[rev-vdW-DF2] RhSe2O8 (space group C2/m): volume per atom = 14.2 Å3/atom
[MACE-MPA-0 (machine-learned potential)] A15 V3Pd (space group Pm-3n): volume per atom = 13.8 Å3/atom; vs expt.: volume = 14.07 Å³/atom (diffraction)